compound & symmetry & system & experimental value & functional & theoretical band gap [eV] \\
\hline
Ge3Si5 & Cmm2 & -0.8% uniaxial strain along [010] & - & GW (G0W0@PBEsol) & 0.7 \\
rhombohedral GeTe & - & - & optical gap = 0.5 eV & PBE0@PBE & 1.2 \\
AlGa3P3Sb & Pmm2, #25 & - & - & DFT-HSE06 & 1.5 \\
SiGe2C & P-4m2, #115 & [100] axis strained by +1.5%, remaining dimensions unchanged & - & SCAN & 0.0 \\
magnesium iron oxide (MgFe2O4) & I41/amd, #141 & [100] axis strained by -2.4%, remaining dimensions unchanged & - & WC & 0.0 \\
cubic HfO2 & - & at 8 GPa & HfO2 (phase not stated) at ambient pressure: band gap = 5.5 eV & GW (G0W0@LDA) & 5.6 \\
SnGe2S3 & P-3m1 & - & - & optB86b-vdW & 0.0 \\
scandium aluminum indium nitride (ScAlIn2N4) & P2/m, #10 & under biaxial strain of +1% in the (001) plane & - & GLLB-SC & 1.8 \\
L12 Al3Lu & - & using the LuGa3 cell parameters & unstrained Al3Lu (Pm-3m): band gap = 0 eV (a metal, no gap) & DFT-r2SCAN & 0.0 \\
cubic diamond (C) & - & - & band gap = 5.5 eV (diamond) & GW (G0W0@PBE) & 5.5 \\
rock-salt MgS & Fm-3m, #225 & - & - & DFT-PBEsol & 2.7 \\
sodium iron fluoride (NaFeF3) & Cmcm, #63 & AFM stacking of FM (001) layers & - & PW91 & 0.3 \\